Crystal; Symmetry; System; Functional; Remark; Average volume per atom [Å³ per atom]; expt.
Zn2CdPb4STe6; Cm; -; PET-MAD-S 1.6 (machine-learned potential); -; 33.4; -
body-centered cubic Ag3PO4; -; ε_[001] = +0.8%, uniaxial; r2SCAN; -; 13.6; unstrained Ag3PO4 (P-43n): volume = 13.68 Å³/atom (diffraction)
cassiterite (SnO2); -; -0.75% (100) biaxial strain; r2SCAN; -; 12.1; unstrained SnO2 (P42/mnm): volume = 11.92 Å³/atom (diffraction)
NiSnPd3Al; P-6m2; -; PBEsol; -; 14.8; -
Mn2N; P63/mmc; -; TM; doubtful: the cell isn't fully relaxed; 8.7; -
MgMn3Hg2Te6; C2; -; PBEsol; -; 32.2; -
Na4SeO5; I4; -; HSE06; -; 12.4; -
La2YBiTe2; Imm2; ε_[001] = +2.4%, uniaxial; HSE12; -; 33.2; -
Y3Co; Cmcm; -; MACE-MPA-0 (machine-learned potential); -; 26.1; -
TaAs; P-62m; -; rev-vdW-DF2; -; 20.2; -
SrCdYTaO6; F-43m; -; PBEsol; -; 13.8; -
Mn3NbZn8; P3m1; under 10 GPa pressure; PET-OMat-S (machine-learned potential); -; 13.3; -
MgSnO2; Pmmn; -; PBEsol; -; 14.1; -
Nb6Cr5Ni; Immm; ε_[001] = -3.6%, uniaxial; PBEsol; -; 14.2; -
brownmillerite Sr2In2O5; -; +0.8% (100) biaxial strain; PBEsol; -; 15.6; unstrained Sr2In2O5 (Ima2): volume = 15.46 Å³/atom (diffraction)
PuIn3; Pm-3m; -; SevenNet-l3i5 (machine-learned potential); not the ground state; 25.4; -